Computed values

According to HSE06, on the structure from r2SCAN+rVV10, of the electrons alone, at long wavelengths, PbSe (space group Cmcm) has a birefringence in HSE06 of 0.854 and a refractive index in HSE06 of 3.821. When PbSe (NaCl-type, Fm-3m) is measured, the refractive index is 4.54 (at 6000 nm).

At the HSE06, on the structure from r2SCAN+rVV10, of the electrons alone, at long wavelengths level, rhombohedral MgSb2Te4 (space group R-3m) shows a birefringence in HSE06 of 0.949 and a refractive index in HSE06 of 4.110.

According to HSE06, on the structure from r2SCAN, of the electrons alone, at long wavelengths, rhombohedral AlGeSe (space group R-3m) has a birefringence in HSE06 of 0.507 and a refractive index in HSE06 of 2.665.

According to HSE06, on the structure from r2SCAN, of the electrons alone, at long wavelengths, monoclinic hafnia (space group P21/c) has a birefringence in HSE06 of 0.075 and a refractive index in HSE06 of 2.065. As measured, HfO2 (monoclinic, P21/c) has a refractive index of 1.88 (film, at 630 nm, sputtered 120 min, 410 nm thick, spectrophotometry).

At the HSE06, on the structure from r2SCAN, of the electrons alone, at long wavelengths level, monoclinic In2Ga4O9 (space group C2/m) shows a birefringence in HSE06 of 0.059 and a refractive index in HSE06 of 1.910.

At the HSE06, on the structure from r2SCAN, of the electrons alone, at long wavelengths level, BaAuO2 (space group C2/m) shows a birefringence in HSE06 of 0.402 and a refractive index in HSE06 of 2.214.

At the HSE06, on the structure from r2SCAN, of the electrons alone, at long wavelengths level, trigonal SrAs2O6 (space group P-31m) shows a birefringence in HSE06 of 0.149 and a refractive index in HSE06 of 1.778.

At the HSE06, on the structure from r2SCAN+rVV10, of the electrons alone, at long wavelengths level, α-germanium monoselenide shows a birefringence in HSE06 of 0.202 and a refractive index in HSE06 of 3.503. As measured, it has a refractive index of 4.25 (at 589 nm).

At the HSE06, on the structure from r2SCAN, of the electrons alone, at long wavelengths level, rhombohedral scandium(III) hydroxide (Sc(OH)3) (space group R-3) shows a birefringence in HSE06 of 0.002 and a refractive index in HSE06 of 1.709.

At the HSE06, on the structure from r2SCAN+rVV10, of the electrons alone, at long wavelengths level, tetragonal Hg2CdZnS4 (space group I-42m) shows a birefringence in HSE06 of 0.018 and a refractive index in HSE06 of 2.517.

According to HSE06, on the structure from r2SCAN+rVV10, of the electrons alone, at long wavelengths, trigonal Cs2LiAlCl6 (space group P-3m1) has a birefringence in HSE06 of 0.002 and a refractive index in HSE06 of 1.656.

According to HSE06, on the structure from r2SCAN, of the electrons alone, at long wavelengths, SiO2 (space group P212121) has a birefringence in HSE06 of 0.002 and a refractive index in HSE06 of 1.453. In experiments on SiO2 (quartz), the refractive index is 1.544 (white light). In experiments on SiO2 (quartz, P3121), the size of the birefringence is 0.009 (approximate value).

According to HSE06, on the structure from r2SCAN+rVV10, of the electrons alone, at long wavelengths, monoclinic YSb3S6 (space group P21/m) has a birefringence in HSE06 of 0.567 and a refractive index in HSE06 of 3.254.

At the HSE06, on the structure from r2SCAN+rVV10, of the electrons alone, at long wavelengths level, stannite-type CuZn2GaSe4 shows a birefringence in HSE06 of 0.009 and a refractive index in HSE06 of 2.611.

According to HSE06, on the structure from r2SCAN, of the electrons alone, at long wavelengths, Y4Ga2O9 (space group P21/c) has a birefringence in HSE06 of 0.028 and a refractive index in HSE06 of 1.852.

According to HSE06, on the structure from r2SCAN+rVV10, of the electrons alone, at long wavelengths, rhombohedral Sb2TeSe2 (space group R-3m) has a birefringence in HSE06 of 1.470 and a refractive index in HSE06 of 4.980.

At the HSE06, on the structure from r2SCAN, of the electrons alone, at long wavelengths level, NdScO3 (space group Pnma) shows a birefringence in HSE06 of 0.047 and a refractive index in HSE06 of 2.058. Measurements on NdScO3 (Pnma) find a refractive index of 2.15 (film, ellipsometry at 400 nm).

According to HSE06, on the structure from r2SCAN, of the electrons alone, at long wavelengths, monoclinic boron carbide (B4C) (space group Cm) has a birefringence in HSE06 of 0.035 and a refractive index in HSE06 of 2.550. In experiments on B4C (trigonal, R-3m), the refractive index is 3.231 (at 589 nm).

At the HSE06, on the structure from r2SCAN, of the electrons alone, at long wavelengths level, perovskite YGaO3 (space group Pnma) shows a birefringence in HSE06 of 0.026 and a refractive index in HSE06 of 2.002.

According to HSE06, on the structure from r2SCAN+rVV10, of the electrons alone, at long wavelengths, orthorhombic BaPdS2 (space group Cmcm) has a birefringence in HSE06 of 0.598 and a refractive index in HSE06 of 2.498.

At the HSE06, on the structure from r2SCAN, of the electrons alone, at long wavelengths level, thortveitite (scandium disilicate) shows a birefringence in HSE06 of 0.063 and a refractive index in HSE06 of 1.778. When it is measured, the refractive index is 1.809 (thortveitite, single crystal, at 589 nm, greatest principal value).

At the HSE06, on the structure from r2SCAN+rVV10, of the electrons alone, at long wavelengths level, alpha-silver antimony sulfide (space group C2/c) shows a birefringence in HSE06 of 0.365 and a refractive index in HSE06 of 2.895. In the lab, AgSbS2 (C2/c) shows a size of the birefringence of 0.45 (miargyrite, at 589 nm).

At the HSE06, on the structure from r2SCAN+rVV10, of the electrons alone, at long wavelengths level, tetragonal CuIn2AsS2 (space group I-4m2) shows a birefringence in HSE06 of 0.011 and a refractive index in HSE06 of 2.913.

According to HSE06, on the structure from r2SCAN+rVV10, of the electrons alone, at long wavelengths, orthorhombic silicon monosulfide (SiS) (space group Cmc21) has a birefringence in HSE06 of 0.533 and a refractive index in HSE06 of 2.447.

At the HSE06, on the structure from r2SCAN, of the electrons alone, at long wavelengths level, lanthanum hafnium oxide pyrochlore shows a birefringence in HSE06 of 0.000 and a refractive index in HSE06 of 2.013.

According to HSE06, on the structure from r2SCAN, of the electrons alone, at long wavelengths, rhombohedral Ba4SrHf5O15 (space group R-3m) has a birefringence in HSE06 of 0.005 and a refractive index in HSE06 of 2.015.

At the HSE06, on the structure from r2SCAN+rVV10, of the electrons alone, at long wavelengths level, monoclinic diindium pentatelluride (In2Te5) (space group C2/m) shows a birefringence in HSE06 of 1.108 and a refractive index in HSE06 of 3.427.

According to HSE06, on the structure from r2SCAN, of the electrons alone, at long wavelengths, ReO3-type aluminium fluoride has a birefringence in HSE06 of 0.000 and a refractive index in HSE06 of 1.354. Experiment gives AlF3 (R-3c) a refractive index of 1.376.

At the HSE06, on the structure from r2SCAN, of the electrons alone, at long wavelengths level, Ca4TiN4 (space group P-1) shows a birefringence in HSE06 of 0.066 and a refractive index in HSE06 of 2.294.

At the HSE06, on the structure from r2SCAN, of the electrons alone, at long wavelengths level, orthorhombic BiCd2O2(AsO4) (space group Cmc21) shows a birefringence in HSE06 of 0.117 and a refractive index in HSE06 of 1.975.